First-principles data

With DFT-PBEsol, we obtain for NaBiS₂ (sodium bismuth sulfide) (I4₁/amd, #141) ((001) in-plane biaxial strain of +3%) a theoretical smallest direct gap of 0.966 eV. In the lab, NaBiS2 (alloy, Fm-3m) shows a band gap of 1.4 eV (nanostructure, optical absorption).
With DFT-PBEsol, we obtain for TiCuAl₂ (Imm2, #44) (uniaxial [010] strain of +4.5%) a density of states within about 0.2 eV of the Fermi level of 0.832 states/eV per atom, a mean Fermi velocity of 3.577 10⁵ m/s, an energy relative to the unstrained cell of 16.80 meV/atom and a uniaxial stress, positive in tension of 7.894 GPa.
Calculations on In₆PAs₂Sb₃ (P3m1, #156) with PET-OMat-S (machine-learned potential) yield a bulk modulus of 42 GPa.
With DFT-PBEsol, we obtain for MgGa₂S₂Se₂ (C2, #5) a shortest distance from Ga to its first shell of neighbours of 2.291 Å and a longest distance from Ga to its first shell of neighbours of 2.412 Å.
Calculations on CdSn₂ZnO₄ (P4mm, #99) (under 1.5 GPa) with PBE+D3(BJ) (remark: doubtful: the gap is so narrow that the bands may be inverted) yield a mean electron mass of 0.50 electron masses.
Calculations on LaBiAl₂O₆ (P4₂/mcm, #132) with DFT-PBE (remark: doubtful: it includes the strain energy of another functional's geometry) yield an energy relative to the I-42m order of 2.290 meV/atom.
Calculations on MgHfO₃ (magnesium hafnate) (P4mm, #99) (in the MgTiO₃ lattice) with mBJ yield a theoretical smallest direct gap of 4.906 eV.
With DFT-PBEsol, we obtain for tetragonal spinel lithium zinc niobate (uniaxial [001] strain of +0.8%) a lattice constant a of 6.047 Å, a lattice constant c of 8.414 Å, a density of 4.949 g/cm³, a mean distance to the nearest neighbour of 1.931 Å, a shortest distance from Nb to its first shell of neighbours of 1.870 Å and a longest distance from Nb to its first shell of neighbours of 2.153 Å. In the lab, unstrained LiZnNbO4 (P4322) shows a = 6.08, c = 8.399 Å (diffraction).